At the DFT (LDA) level, CaZn2Al2 (space group P4/mmm) shows a ΔEf of -0.3 eV per atom.
According to MACE-MPA-0 (machine-learned potential), Ag4Cu4Bi3Sb (space group P-43m) has a transverse elastic wave velocity in the polycrystal of 1.351 km s⁻¹ and a Debye temperature from elastic wave velocities of 163.6 K.
At the DFT (r2SCAN) level, WMoPt2 (space group Pmmm) (on the lattice of WMoRh2) shows an average distance from each atom to its closest neighbor of 2.731 angstrom and a ⟨dNN⟩ (Pt site, 12-fold coordination) of 2.741 angstrom.
At the DFT (LDA) level, Sn₃STe₃Se₂ (space group #1) (remark: doubtful: it includes the strain energy of another functional's geometry) shows a ΔEf of -0.2 eV per atom.
According to DFT-PBEsol, TaSiC2 (space group Pmn21) has a ΔEf of 0.1 eV per atom.
At the AK13 level, Al₃PAs₂ (space group #36) shows a directional harmonic mean hole mass ⟨1/mh*⟩⁻¹ of 0.492 m0.
At the TASK level, potassium molybdenum fluoride (K₂MoF₅) (space group #123) (remark: not the ground state) shows a total magnetic moment per atom of 0.4 μ_B/atom.
At the hybrid DFT (HSE06) level, tungsten nickel gallium carbide (W₄NiGaC₂) (space group #187) shows a ΔEf of 0.2 eV per atom.
At the DFT (r2SCAN) level, barium ruthenium silver carbide (Ba₂RuAgC) (space group #123) shows a Drude ħω_p (rms average over x, y and z) of 3.748 eV, an intraband plasma energy for polarisation parallel to the basal plane of 1.649 eV, a c-axis Drude plasma frequency of 6.059 eV, a ρ × λ (directional average) of 20.28 10⁻¹⁶ Ω m², a (ρλ)_ab of 75.74 10⁻¹⁶ Ω m² and a ρλ product along [001] of 8.227 10⁻¹⁶ Ω m².
At the PET-OMat-S (machine-learned potential) level, wurtzite indium(III) antimonide (-0.75% [0001] uniaxial strain) shows an energy relative to the unstrained structure of 0.477 meV/atom and a uniaxial stress (tension positive) of -0.561 GPa.
At the DFT (r2SCAN) level, TaNbAs₂O₁₀ (space group #38) (remark: without LO-TO splitting) shows a top zone-centre optical mode of 1011 cm-1.
At the DFT-PBEsol level, RhPS (space group #198) shows a ΔEf of -0.8 eV per atom.
According to DFT-PBEsol, niobium titanium nitride (Nb₄TiN₅) (space group #38) has an intrinsic resistivity at 300 K of 27 micro-ohm cm.
At the AM05 level, Pt₄SiGe₃ (space group #6) (remark: doubtful: it includes the strain energy of another functional's geometry) shows an excess enthalpy over a mechanical mixture of Pnma PtSi and Pnma PtGe of 4.229 meV/atom.
At the M06-2X level, Ti₂N₂O (space group #139) (in the unit cell of Hf₂N₂O) shows a calculated E_gap of 4.7 eV.
According to DFT-PBEsol, intermetallic TiNi₂Al₃ (space group #164) has a cell volume per atom of 13 Å³/atom.
At the DFT (r2SCAN) level, GaInAsBi (space group #156) shows a N(E) within ~0.4 eV of EF of 0.080 states/eV per atom.
According to TPSS, intermetallic MoCo (space group #123) (-1% biaxial strain parallel to (001)) has a cell volume per atom of 13 Å³/atom.
According to hybrid DFT (HSE06), potassium magnesium antimonide (KMgSb) (space group #129) has a calculated Eg (direct) of 1.882 eV.
According to DFT (r2SCAN), intermetallic RhAl₅ (space group #123) has a cell volume per atom of 15 Å³/atom.
At the hybrid DFT (HSE06) level, zinc mercury selenide (Zn₂HgSe₃) (space group #24) shows a calculated Eg (direct) of 0.855 eV.
At the RS-DDH level, open-framework elemental silicon (Si24) (shear strain of +1.12% between the [010] and [001] directions) shows a calculated Eg (direct) of 1.015 eV. Experimentally, unstrained Si (Cmcm) has a smallest direct gap of 1.51 eV (single crystal, optical absorption).
According to DFT-PBEsol, Pd₂GeSb (space group #26) (remark: without LO-TO splitting) has a top zone-centre optical mode of 207 cm-1.
At the DFT (r2SCAN) level, cesium rubidium lead bromide (CsRbPb₂Br₆) (space group #31) (remark: without LO-TO splitting) shows a top zone-centre optical mode of 150 cm-1.
According to DFT (r2SCAN), Cd₃ZnS₃Te (space group #6) (-1% biaxial strain parallel to (010)) has an energy relative to the unstrained structure of 1.343 meV/atom and an average in-plane stress (tensile positive) of -0.820 GPa.
According to PBEsol+DMFT, Sn₂TiS₂Se₄ (space group #164) (+1.5% biaxial strain parallel to (0001)) has a largest persistent d-electron local moment in the paramagnet of 0.043 μB and a largest instantaneous d-electron local moment of 1.402 μB.
At the AM05 level, Al₃PO₇ (space group #160) shows an electron band mass of 0.43 m0.
At the PET-OMat-S (machine-learned potential) level, indium gallium nitride (In₂GaN₃) (space group #156) shows an average lattice thermal conductivity at 300 K of 54.44 W/(m·K), an in-plane (⊥ c) lattice thermal conductivity at 300 K of 55.75 W/(m·K), a c-axis component of the lattice thermal conductivity tensor at 300 K of 51.81 W/(m·K) and a directionally averaged lattice thermal conductivity at 300 K without isotope scattering of 55.68 W/(m·K).
According to optB88-vdW, Pb₂TeI₂ (space group #166) has a bulk modulus K of 19 GPa.
According to DFT (r2SCAN), Sr2CdSb2 (space group Cmc21) (+1% uniaxial strain along [001]) has a min. optical phonon freq. at Γ (imag. as negative) of 51.92 cm-1.
At the SevenNet-l3i5+D3(BJ) (machine-learned potential) level, calcium magnesium phosphide (CaMg₅P₄) (space group #164) (+0.8% biaxial strain parallel to (0001)) shows a min. optical phonon freq. at Γ (imag. as negative) of 84.79 cm-1.
According to PET-OMAD-S (machine-learned potential), NaCuS (space group P4/nmm) has a min. optical phonon freq. at Γ (imag. as negative) of 90.67 cm-1.